DFT results

rev-vdW-DF2 gives the (11-20) surface of NbMoRuC (P-6m2) (7.5 Å film) a D(E) averaged from about 0.2 eV below to about 0.2 eV above EF of 0.736 states/eV per atom. rVV10 gives HfZrVS6 (P312) an E_form of -1.4 eV per atom. TASK predicts that Ga substituting for Pb in cotunnite (PbCl2) (Pnma) (1 in 8) has a net spin magnetization integrated over the cell of 1 μ_B and a maximum atom-resolved spin moment of 0.420 μ_B. DD-r2SCANH predicts that Li3NbO4 (I-43m, cubic) has a calculated maximum bandgap in the neighbourhood of the Fermi energy of 6.582 eV and a calculated energy of the lowest unoccupied state relative to the highest occupied state of 6.582 eV. PET-OMAD-S (machine-learned potential) gives CaMgYZn (P4mm, tetragonal) a lowest q = 0 optical phonon frequency ν_opt (minus sign if imaginary) of 112.4 cm⁻¹. HSE06 predicts that a slab model of the (11-20) surface of KCuTe (ca. 11 Å thick, in the ordered crystal's own setting, outermost K sites occupied by Rb) has an ionization potential of 4.2 eV. N12 predicts that Ti2Ru3Sb2 (R3m) has a me* of 0.71 mₑ. optB88-vdW gives neutral N at an interstitial site (N_i) in PdNiGe (P4/nmm, tetragonal) (24 atoms per supercell) a D(E) averaged from about 0.4 eV below to about 0.4 eV above EF of 0.422 states/eV per atom. r2SCAN+SOC predicts that Ag-site Pb (Pb_Ag) (site 6 of 7) in Pd5Ag7Sn3Sb (Pm, monoclinic) (site fraction 1/14) (remark: doubtful: it includes the strain energy of another functional's geometry) has an energy of substitution of 0.8 eV. PBEsol gives a neutral P vacancy in La6SiP2Se3 (C2/m) (36-atom cell) a D(E) averaged from about 0.4 eV below to about 0.4 eV above EF of 0.443 states/eV per atom. PET-MAD-S 1.6 (machine-learned potential) gives Pt-site Ag (Ag_Pt) (site 2 of 3) in Ca2Pt4ZnSi3 (P-4m2, tetragonal) (site fraction 1/16) an energy of substitution of 1.7 eV. LDA gives S substituting for O (site 1 of 3) in YIrO5 (C2/c) (1 in 20) (remark: doubtful: it includes the strain energy of another functional's geometry) an energy of substitution of 1.8 eV. PBE0 predicts that Cu-site Sb (Sb_Cu) in CuInTe2 (I-42d, tetragonal) (site fraction 1/8) has a calculated maximum bandgap in the neighbourhood of the Fermi energy of 0.764 eV and a maximum atom-resolved spin moment of 0.000 μ_B. As measured, undoped CuInTe2 (I-42d) has a band gap of 0.95 eV. r²SCAN gives Be2CuGaSe4 (I-42m, tetragonal) a volume of 20 Å3/atom. PBEsol gives the (111) face of Cs2PoAt6 (Fm-3m, cubic) (20.7 Å thick film) (remark: doubtful: the cell isn't fully relaxed) a surface energy γ of 0.1 J/m2. PBEsol+DMFT predicts that Fe-site Al (Al_Fe) (site 1 of 4) in Fe9CoPt2 (P4/mmm, tetragonal) (site fraction 1/18) has a largest persistent d-electron local moment in the paramagnet of 2.361 μ_B and a largest instantaneous d-shell moment m_inst of 2.656 μ_B. HSE06 predicts that InGaAl4Sb6 (P1) has a calculated maximum bandgap in the neighbourhood of the Fermi energy of 1.245 eV and a calculated energy of the lowest unoccupied state relative to the highest occupied state of 1.245 eV. PET-OMat-S (machine-learned potential) predicts that Zr2AuAl2 (C2/m) has an E_form of -0.6 eV per atom. MS1 gives Sr4Au2N (I4/mmm, tetragonal) (remark: doubtful: it includes the strain energy of another functional's geometry) an E_form of -0.6 eV per atom. optB88-vdW predicts that a neutral Sr monovacancy (V_Sr) in SrZnBi2 (I4/mmm, tetragonal) (32 atoms per supercell) has a D(E) averaged from about 0.4 eV below to about 0.4 eV above EF of 0.329 states/eV per atom. r²SCAN gives W substituting for Ta in Ta4CuGa (P4/mcc) (1 in 16) an energy of substitution of 0.6 eV. HSE06 gives Cs3RbSe12 (P1, triclinic) a density of 3.988 g/cm3, a nearest-neighbor distance averaged over all atoms of 2.668 Å, a unit-cell parameter a of 4.983 Å, a b-axis lattice constant of 10.19 Å, a c-axis lattice parameter of 11.82 Å and an average distance from Cs to its 11 nearest neighbors of 3.943 Å. rMS-RPBEl predicts that the (101) face of RbSrCl2Br (P4/mbm, tetragonal) (9.4 Å thick film) has an ionization potential of 6.6 eV. r2SCAN-L predicts that Hf2Ge (I4/mcm, tetragonal) (remark: doubtful: it includes the strain energy of another functional's geometry) has an E_form of -0.6 eV per atom. SOGGA predicts that TaTiP2 (Pc) (remark: doubtful: it includes the strain energy of another functional's geometry) has an energy relative to the composition-weighted average of TiP and TaP in their I41md forms of -0.264 meV per atom. HISS+SOC gives the (010) surface of Ba4GeBr4 (C2/m) (9.5 Å film) a conduction band minimum below the vacuum level of 1.8 eV. r2SCAN+rVV10 predicts that the (110) face of MgMnF4 (C2/c, monoclinic) (9.2 Å thick film) has an ionization potential of 5.7 eV. r²SCAN gives Ti-site W (W_Ti) in TiS (P-6m2, hexagonal) (site fraction 1/18) a unit-cell parameter a of 3.265 Å, a c-axis lattice parameter of 3.201 Å, an avg. dopant–NN distance (6 neighbors) of 2.475 Å and a volume change per atom of -0.368 %. HSE06 predicts that Ga4AlPSb4 (R3m, rhombohedral) has a calculated band gap of 0.0 eV. PBEsol+DMFT gives Ag4CoIr3Te8 (R-3m, rhombohedral) a calculated band gap of 0.0 eV. r²SCAN gives Sc-site Cd (Cd_Sc) in a sheet of Sc2Se3 (site fraction 1/14) (remark: doubtful) a work function φ of 6.8 eV. HSE12 predicts that a neutral In monovacancy (V_In) in Y10In3Sn3 (P-62m, hexagonal) (32 atoms per supercell) has a D(E) averaged from about 0.4 eV below to about 0.4 eV above EF of 0.425 states/eV per atom.